{"compound": "yttrium gallium phosphide Y₂GaP", "space_group": "Cmcm", "method": "r2SCAN meta-GGA", "average volume per atom [A^3/atom]": 24}
{"compound": "PbO2", "space_group": "Fm-3m", "method": "HSE06 hybrid DFT", "average volume per atom [A^3/atom]": 12, "lab value": "PbO2 (P42/mnm): volume 13.88 Å³/atom (diffraction)"}
{"compound": "TiGaAcSrO₆", "space_group": "F4̄3m", "method": "r2SCAN meta-GGA", "average volume per atom [A^3/atom]": 12}
{"compound": "wurtzite beryllium telluride", "method": "r2SCAN meta-GGA", "average volume per atom [A^3/atom]": 23}
{"compound": "AIS (AgInS₂)", "space_group": "Fd3̄m", "method": "HSE06 hybrid DFT", "average volume per atom [A^3/atom]": 20, "lab value": "AgInS2 (R-3m): volume 19.76 Å³/atom (diffraction)"}
{"compound": "sodium nickel oxide Na₄NiO₃", "space_group": "Cc", "method": "r2SCAN+U", "average volume per atom [A^3/atom]": 14}
{"compound": "SrMg3GeN4", "space_group": "P42/m", "method": "r2SCAN meta-GGA", "average volume per atom [A^3/atom]": 13}
{"compound": "platinum gallium sulfide PtGaS", "space_group": "P2₁/c", "method": "HSE06 hybrid DFT", "average volume per atom [A^3/atom]": 17}
{"compound": "Tl₂SiTe₄", "space_group": "Pnma", "method": "r2SCAN+rVV10", "average volume per atom [A^3/atom]": 33}
{"compound": "VNbLaBaO₆", "space_group": "P4̄2₁m", "method": "r2SCAN meta-GGA", "average volume per atom [A^3/atom]": 13}
{"compound": "Mg6VO7", "space_group": "R-3", "method": "r2SCAN+U", "average volume per atom [A^3/atom]": 9}
{"compound": "Rb-Au-In compound Rb₈AuIn₁₁", "space_group": "P6₃/m", "method": "r2SCAN meta-GGA", "average volume per atom [A^3/atom]": 40}
{"compound": "cobalt iron telluride CoFe₄Te₄", "space_group": "Pmm2", "method": "r2SCAN meta-GGA", "average volume per atom [A^3/atom]": 22}
{"compound": "Zn2GeCl6", "space_group": "Pna21", "method": "HSE06 hybrid DFT", "average volume per atom [A^3/atom]": 34}
{"compound": "hafnium iron nickel arsenide Hf₂FeNiAs₂", "space_group": "I4̄2d", "method": "r2SCAN meta-GGA", "average volume per atom [A^3/atom]": 16}
{"compound": "AsTeBr", "space_group": "R3m", "method": "HSE06+D3", "average volume per atom [A^3/atom]": 27}
{"compound": "scandium arsenate (ScAsO₄)", "space_group": "Cmcm", "method": "r2SCAN meta-GGA", "average volume per atom [A^3/atom]": 13}
{"compound": "zirconium titanium telluride Zr₃TiTe₄", "space_group": "P6̄m2", "method": "r2SCAN meta-GGA", "average volume per atom [A^3/atom]": 24}
{"compound": "cerium oxyselenide (Ce₂O₂Se)", "space_group": "P3̄m1", "method": "r2SCAN meta-GGA", "average volume per atom [A^3/atom]": 20}
{"compound": "MgCd2Te3", "space_group": "Cc", "method": "r2SCAN+rVV10", "average volume per atom [A^3/atom]": 34}
{"compound": "Mg3N2", "space_group": "Pbcn", "method": "r2SCAN meta-GGA", "average volume per atom [A^3/atom]": 12}
{"compound": "Ac4SbS3", "space_group": "C2/m", "method": "r2SCAN meta-GGA", "average volume per atom [A^3/atom]": 31}
{"compound": "lithium aluminum titanium oxide LiAlTiO₄", "space_group": "Imma", "method": "r2SCANh", "average volume per atom [A^3/atom]": 10}
{"compound": "Co6Al5Si", "space_group": "Cmmm", "method": "r2SCAN meta-GGA", "average volume per atom [A^3/atom]": 11}
{"compound": "YSc7O7", "space_group": "F-43m", "method": "r2SCAN meta-GGA", "average volume per atom [A^3/atom]": 12}
{"compound": "thallium metaborate (TlBO₂)", "space_group": "R3̄", "method": "r2SCAN+rVV10", "average volume per atom [A^3/atom]": 16, "lab value": "TlBO2 (P41): volume 15.91 Å³/atom (diffraction)"}
{"compound": "SnZnCdHgCs₂Sb₄", "space_group": "C222", "method": "HSE06 hybrid DFT", "average volume per atom [A^3/atom]": 39}
{"compound": "titanium tin hydride Ti₅Sn₂H₈", "space_group": "P4/mmm", "method": "GGA-PBEsol", "average volume per atom [A^3/atom]": 10}
{"compound": "Sb₄As₃Se", "space_group": "Pm", "method": "r2SCAN+rVV10", "average volume per atom [A^3/atom]": 26}
{"compound": "Sn₂Mn₂Tl₃KTe₈", "space_group": "P222", "method": "r2SCAN+rVV10", "average volume per atom [A^3/atom]": 32}
{"compound": "bismuth metasilicate (Bi₂SiO₅)", "space_group": "Cmc2₁", "method": "HSE06 hybrid DFT", "average volume per atom [A^3/atom]": 14}
{"compound": "CsTe₂O₆", "space_group": "R3̄m", "method": "r2SCAN meta-GGA", "average volume per atom [A^3/atom]": 16, "lab value": "volume 15.55 Å³/atom (298 K, diffraction)"}